## tetragonal Sr2Ca2PBiO in #107
PBEsol results
formation energy: -1.66 eV per atom

## monoclinic Zr2N2O in #12
HSE06 results
calculated band gap: 2.90 eV

## hexagonal Ba2KRbSb2 in #187
SevenNet-l3i5 (machine-learned potential) results
bulk modulus: 20 GPa

## monoclinic Ga2In2S3Te in #6
LDA results
remark: doubtful: it relaxed to a cell whose proportions differ from the given one's by over 8%
volume: 22.8 Å³ per atom

## tetragonal Tl3ZnNi4La2 in #115
MACE-MPA-0 (machine-learned potential) results
remark: without LO-TO splitting
highest zone-center phonon: 222 cm⁻¹

## tetragonal MnZnAsO in #129, moments aligned in the same direction
SOGGA results
volume: 17.1 Å³ per atom

## monoclinic Mo2W2S2Te5Se in #8
LDA results
calculated band gap: 0.81 eV

## tetragonal USiS in #129, +1.6% biaxial strain parallel to (001)
PBEsol+SOC results
magnetic moment: 0.44 μB per atom

## La3NbO7 in Cmcm
PBEsol results
volume: 14.6 Å³ per atom
measured: volume 15.01 Å³/atom (diffraction)

## tetragonal Cu4Y2Sb5 in #139
HSE06 results
volume: 21.6 Å³ per atom

## kyanite (Al2SiO5), -3.6% biaxial strain parallel to (100)
r²SCAN results
volume: 8.7 Å³ per atom
measured: unstrained Al2SiO5 (P-1): volume 9.17 Å³/atom (298 K, diffraction)

## tetragonal Bi3AlNi12 in #123
HSE06 results
volume: 12.8 Å³ per atom

## cubic Ni in #225
TPSS results
volume: 10.5 Å³ per atom
measured: volume 10.94 Å³/atom (293 K, diffraction)

## hexagonal GaZnAu6 in #187
PET-OMAD-S (machine-learned potential) results
remark: without LO-TO splitting
highest zone-center phonon: 160 cm⁻¹

## cubic TaK2Br6 in #225, uniaxial [110] strain of -1.2%
r²SCAN results
volume: 31.8 Å³ per atom

## rhombohedral Nb2Ta2SiC2 in #160
PBEsol results
density of states within about 0.2 eV of the Fermi level: 0.607 states/eV per atom